Calculations on NiSi₂ (Fm3̄m, No. 225) (-0.75% isotropic strain within the (001) plane) with PBE yield a volumetric mass density of 4.743 g cm⁻³, a mean nearest-neighbour (NN) spacing of 2.355 Å, a shortest Si nearest-neighbour distance of 2.355 Å, a longest Si–neighbour distance in the first coordination sphere of 2.355 Å and a strain component in the direction normal to (001) of 1.168 %. Experimentally, unstrained NiSi2 (cubic, Fm-3m) has a density of 4.83 g/cm³ (298 K).

With r²SCAN+D3(BJ), we obtain for wurtzite AlN (-0.8% isotropic strain within the (101̄0) plane) a mean atomic volume of 10.2 Å³/atom. When unstrained AlN (P63mc) is measured, the volume is 10.43 Å³/atom (diffraction).

With PBE+D3(BJ), we obtain for HfVSe₄ (P2/m, No. 10) a unit cell dimension a of 5.932 Å, a unit-cell parameter b of 3.532 Å, a lattice parameter c of 6.139 Å, a volumetric mass density of 7.040 g cm⁻³, a mean nearest-neighbour (NN) spacing of 2.549 Å and a conventional-cell β of 90.12 deg.

Calculations on TaNbRu2 (P4/mmm) (+1.6% biaxial strain in the (001) plane, other dimensions held) with PET-OMat-S (machine-learned potential) yield an E(ε) − E(0) of 12.61 meV/atom and an average in-plane stress (tensile positive) of 7.582 GPa.

Calculations on NbMo (R3̄m, No. 166) with PET-OMat-S (machine-learned potential) yield an energy relative to the P2/m phase of 320.9 meV/atom.

With PET-MAD-S 1.6 (machine-learned potential), we obtain for thortveitite-type Ca₂As₂O₇ (C2/m, No. 12) a mean atomic volume of 14.4 Å³/atom.

Calculations on TiTaWN₃ (Pm, No. 6) (at 1.5 gigapascals) with MACE-MPA-0 (machine-learned potential) yield a mean atomic volume of 10.1 Å³/atom.

Calculations on Cs₂SnBr₆ (Fm3̄m, No. 225) (lattice fixed to that of Cs₂SnI₆) with PBEsol yield a compression modulus of 2 GPa.

With PET-OMat-S (machine-learned potential), we obtain for Cr₂CoPd (P4/mmm, No. 123) an E_form of 0.12 eV atom⁻¹.

With PBEsol, we obtain for A15 Nb₃Sn a volumetric mass density of 9.088 g cm⁻³, a mean nearest-neighbour (NN) spacing of 2.706 Å, a unit cell dimension a of 5.256 Å and a Sn-site bond length averaged over the 12 nearest neighbours of 2.938 Å. In experiments on Nb3Sn (Pm-3n), the density is 8.95 g/cm³ (Cr3Si type) and a = 5.293 Å (A15, 298 K).

Calculations on TiCoSi (P6̄2m, No. 189) (-2% axial strain in the [11̄00] direction) with PBEsol yield a theoretical band-gap energy of 0.00 eV.

Calculations on Pb3ZrHf2O9 (P4/mmm) (at 5 GPa) with LDA yield a unit cell dimension a of 4.056 Å, a lattice parameter c of 12.17 Å, a volumetric mass density of 10.07 g cm⁻³, a mean nearest-neighbour (NN) spacing of 2.192 Å, a shortest Zr nearest-neighbour distance of 2.028 Å and a longest Zr–neighbour distance in the first coordination sphere of 2.046 Å.